DFT-PBEsol gives monoclinic ordered Sr2SnTe0.5Se2.5 in C2/m an electron effective mass m* of 0.23 m_0.
optPBE-vdW gives orthorhombic Pt10CuNi in Imm2 (remark: doubtful) an E_f of 0.02 eV atom⁻¹.
DFT-PBEsol predicts that tetragonal Ta4Nb4NiPd3 in I4mm (at a pressure of 6 GPa) has a wavenumber of the lowest-lying optical phonon at the Brillouin zone centre (negative if imaginary) of 57.55 1/cm.
r2SCAN+SOC gives HfPt2 in Cmcm a density of states within about 0.2 eV of the Fermi energy of 0.643 states/eV per atom.
DFT-r2SCAN gives monoclinic ordered InTa0.5Nb0.5O4 in P2 (+1.5% isotropic strain within the (010) plane) an ε(0) of 19.4.
DFT-PBEsol gives monoclinic CsNO2 (cesium nitrite) in Cm (remark: without LO-TO splitting) a top zone-centre optical mode of 1316 1/cm.
DFT-r2SCAN predicts that orthorhombic ordered In0.8Al0.2P0.2As0.8 in Imm2 (at a pressure of 3 GPa) has a theoretical minimum direct band gap of 0.904 eV.
PET-OMat-S (machine-learned potential) predicts that triclinic Ir4BiSb3P4 in P1 has an E_f of -0.51 eV atom⁻¹.
PET-MAD-S 1.6 (machine-learned potential) predicts that tetragonal Sc2Au2ZnCu in I4/mmm has a wavenumber of the lowest-lying optical phonon at the Brillouin zone centre (negative if imaginary) of 33.71 1/cm.
DFT-PBEsol gives triclinic ZnScAlSe3Te in P1 a V/N of 26.7 Å^3/atom.
PBEsol+D3(BJ) predicts that Ag3CuIn2 in Pm has a density of states within about 0.2 eV of the Fermi energy of 0.270 states/eV per atom.
DFT-PBEsol predicts that tetragonal MgGa2SnAs4 in I-42m has a V/N of 25.0 Å^3/atom.
WC gives Pd2InAl in P4/mmm a V/N of 15.7 Å^3/atom.
DFT-PBEsol predicts that MgPb2Sn2S5 in R3m has a density of states within about 0.2 eV of the Fermi energy of 0.024 states/eV per atom.
DFT-PBEsol predicts that trigonal ordered In0.5Ga0.5P0.25As0.75 in P3m1 (under uniaxial strain of +2.4% in the [0001] direction) has a ΔE vs. the undeformed cell of 5.275 meV/atom and a σ (uniaxial, tension positive) of 2.842 GPa.
DFT-PBEsol gives rock-salt gallium telluride in Fm-3m ([001], [110] shear strain component = +2.25%) a wavenumber of the lowest-lying optical phonon at the Brillouin zone centre (negative if imaginary) of 86.39 1/cm.
PET-OMat-S (machine-learned potential) predicts that orthorhombic PdPtSe2 in Pmmm has a V/N of 22.4 Å^3/atom.
DFT-r2SCAN gives LaNaOSe in P4/nmm (on the lattice of LaAgOSe) an ε(0) of 14.4.
DFT-r2SCAN predicts that trigonal ordered MnHgSe0.5Te1.5 in P3m1 (remark: not the ground state) has a wavenumber of the lowest-lying optical phonon at the Brillouin zone centre (negative if imaginary) of 19.42 1/cm.
DFT (LDA) predicts that monoclinic CuAg3Br4Cl4 in C2/m (remark: doubtful) has a mixing energy relative to AgBrCl and CuBrCl in the P2/m structure of -0.944 meV/atom.
DFT-HSE06 gives CsMgBeF5 in P1 (remark: without LO-TO splitting) a top zone-centre optical mode of 938 1/cm.
PBE0 predicts that BeAg2I3Br in Cm has a theoretical bandgap energy of 4.33 eV.
DFT-PBEsol gives tetragonal Sc2NiPd in P4/mmm a bulk modulus B of 122 GPa.
DFT-PBEsol predicts that LiYS2 in R-3m has an ε(0) of 17.7.
DFT-HSE06 predicts that Pd2AuZn3 in P4/mmm (+0.5% biaxial strain in the (001) plane) (remark: without LO-TO splitting) has a top zone-centre optical mode of 194 1/cm.
DFT (LDA) predicts that tetragonal ordered In0.5Ga0.375Al0.125As in P-4m2 (remark: doubtful: it includes the strain energy of another functional's geometry) has an E_f of -0.26 eV atom⁻¹.
DFT-HSE06 predicts that cubic ZnPd2Cu in Fm-3m (remark: without LO-TO splitting) has a top zone-centre optical mode of 205 1/cm.
PET-MAD-S 1.6 (machine-learned potential) predicts that monoclinic ordered Cd0.5Hg0.5Se0.5S0.25Te0.25 in Pm has a highest Gamma-point phonon wavenumber of the calculated cell of 238.1 1/cm and a mixing energy relative to Cd2Hg2Se3Te and Cd2Hg2S3Te in the Pm structure of 2.690 meV/atom.
revTPSS gives monoclinic Nb2Ti2CN3 in P2/m a density of states within about 0.2 eV of the Fermi energy of 0.459 states/eV per atom.
TM gives monoclinic SrYO4 in Cm (remark: doubtful: a missing or small moment may come from starting with too little spin, or none) a density of states within about 0.2 eV of the Fermi energy of 0.993 states/eV per atom.
DFT-HSE06 gives cubic Sn3C5 in P-43m (remark: doubtful) a theoretical minimum direct band gap of 0.954 eV.
DFT (LDA) predicts that hexagonal HCl (hydrogen chloride) in P6_3mc has a V/N of 16.5 Å^3/atom. As measured, HCl (Cmc21) has a volume of 19.77 Å³/atom (diffraction).